AuAgIn3Sn (Pmm2), at 3 GPa; GGA-PBEsol; average volume per atom: 22.8 Å^3/atom
FeAsTe (P21/c), -3% uniaxial strain along [010]; N12; average volume per atom: 16.5 Å^3/atom
cubic Ag1 Al1 Hf1 Pd1 (F-43m), pressurized to 10 GPa; GAM; average volume per atom: 16.3 Å^3/atom
Cd3HgS3Se (R3m); r²SCAN; average volume per atom: 26.4 Å^3/atom
tetragonal In1 La1 Mg1 Zn2 (I-4m2); TM (remark: doubtful: the cell isn't fully relaxed); average volume per atom: 21.8 Å^3/atom
L12 Pt3Ag (Pm-3m), under uniaxial strain of -0.8% in the [001] direction; PET-OMat-S (machine-learned potential); average volume per atom: 16.0 Å^3/atom; vs measured: unstrained Pt3Ag (Pm-3m): volume = 14.83 Å³/atom (diffraction)
tetragonal At1 Ba1 H1 (P4/nmm); GGA-PBEsol; average volume per atom: 28.9 Å^3/atom
tetragonal Ge1 Ti2 (I4/mmm); rVV10; average volume per atom: 16.3 Å^3/atom
tetragonal Hf2 Ir1 (I4/mmm); HSE; average volume per atom: 18.7 Å^3/atom
rhombohedral Au3 K1 Na2 Sb2 (R-3m); N12-SX; average volume per atom: 26.7 Å^3/atom
NaCl-type SnSe, under uniaxial strain of -1.5% in the [111] direction; optPBE-vdW; average volume per atom: 28.2 Å^3/atom; vs measured: unstrained SnSe (Fm-3m): volume = 27.27 Å³/atom (diffraction)
tetragonal Bi1 Ti2 (I4/mmm), biaxially strained by +1% in the (100) plane; HISS; average volume per atom: 19.7 Å^3/atom
tetragonal Al1 Cu2 Ni1 (I4/mmm); r²SCAN; average volume per atom: 11.6 Å^3/atom
tetragonal Au2 Zn1 Zr1 (P4/mmm); OFR2; average volume per atom: 17.2 Å^3/atom
L10 VPt, under uniaxial strain of +2% in the [001] direction; MEAM (force field); average volume per atom: 14.2 Å^3/atom; vs measured: unstrained VPt (P4/mmm): volume = 14.08 Å³/atom (diffraction)
rhombohedral Ir1 Rb1 S2 (R3m); DFT-LDA; average volume per atom: 20.0 Å^3/atom
tetragonal As4 Cd1 Ga2 Sn1 (I-42m); DFT-LDA; average volume per atom: 24.6 Å^3/atom
orthorhombic Mo2 Si6 Zr1 (C222); r2SCAN+rVV10; average volume per atom: 14.3 Å^3/atom
tetragonal Ga2 Sc3 Zn1 (P4/mmm); r²SCAN; average volume per atom: 18.5 Å^3/atom
tetragonal Ga1 P1 Sr1 (P4/nmm); GGA-PBEsol; average volume per atom: 26.0 Å^3/atom
trigonal As2 B3 Sb1 (P3m1); PET-OMat-S (machine-learned potential); average volume per atom: 15.5 Å^3/atom
hexagonal Ge1 Pd1 Ta1 (P-62m); r²SCAN; average volume per atom: 15.7 Å^3/atom
orthorhombic Ca1 Cs2 S2 (Ibam); optB88-vdW; average volume per atom: 37.8 Å^3/atom
trigonal Al2 In1 P3 (P3m1); r²SCAN; average volume per atom: 22.1 Å^3/atom